Simulation summary

Calculations on a neutral S vacancy (next to 3 Cd and 3 Sn) in Cd$_2$SnS$_3$ (P$\bar{3}$m1) (24-atom cell, from the pure elements) with DFT (PBEsol) yield a defect formation energy of 2.1 eV.
Experimentally, HfO2 (phase not stated) has an electron affinity of 2.5 eV. With PW91, we obtain for t-hafnium oxide(100) surface (9.0 Å film) an electron affinity of 1.8 eV.
When CdTe (F-43m) is measured, the volume is 34.01 Å³/atom (diffraction). Calculations on zinc-blende CdTe (F-43m) with Stillinger-Weber (force field) yield a volume of 34 Å³/atom.
Calculations on neutral interstitial Co in Co$_2$NiSi$_6$ (P$\bar{3}$m1) (36-atom cell, from the pure elements) with SevenNet-l3i5 (machine-learned potential) yield a defect formation energy of 0.3 eV.
Calculations on Hf$_3$ZrPt$_4$Ge$_4$ (P$\bar{4}$3m) with DFT (PBE) yield a computed band gap of 1.2 eV.
Calculations on W substituting for Nb in Nb$_2$CIn MAX phase (1 in 16) with AM05 yield a density of states within about 0.4 eV of the Fermi level of 0.453 states/eV per atom.
Calculations on Cd2TeS (P-4m2) with PBEsol+D3(BJ) yield a mean electron mass of 0.08 m_e.
Calculations on a (111) film of ScIn$_3$ (about 13 Å thick) with DFT (PBEsol) yield a work function of 4.1 eV.
With PBE0, we obtain for GaAl$_4$P$_5$ (Cm) a computed widest gap near the Fermi level of 2.976 eV and a computed gap between filled and empty levels of 2.976 eV.
When ZnAl2Se4 (I-4) is measured, a = 5.5, c = 10.9 Å and the density is 4.37 g/cm³ (chalcopyrite type). With DFT (PBEsol), we obtain for defect chalcopyrite zinc aluminum selenide a lattice constant a of 5.516 Å, a lattice constant c of 10.83 Å, a density of 4.387 g/cm³, a mean distance to the nearest neighbour of 2.412 Å and a mean distance from Al to its 4 nearest neighbours of 2.405 Å.
With BLYP, we obtain for KNaTe(001) surface (Pnma) (9.4 Å film) an electron affinity of 0.9 eV.
Calculations on Sb substituting for Se (site 2 of 3) in Hf$_2$TaSe$_6$ (P$\bar{3}$m1) (1 in 24) with DFT (PBE) yield a density of states within about 0.4 eV of the Fermi level of 0.263 states/eV per atom.